When a (100) film of BaPdInSn2 (thickness t ≈ 10 Å (ordered-cell indices)) is calculated with LDA, the workfunction is 3.5 eV.

We ran PBEsol on In2SeS [No. 31] (remark: doubtful: it relaxed to a cell whose proportions differ from the given one's by over 8%) and found that its volume per atom is 24 A^3/atom.

We ran r2SCAN on Fe2Co2Ni5Au3 [No. 8] and found that its volume per atom is 13 A^3/atom.

When TaSn2 [No. 140] is calculated with PBEsol, the volume per atom is 22 A^3/atom. Experiment gives TaSn2 (Fddd) a volume of 22.04 Å³/atom (diffraction).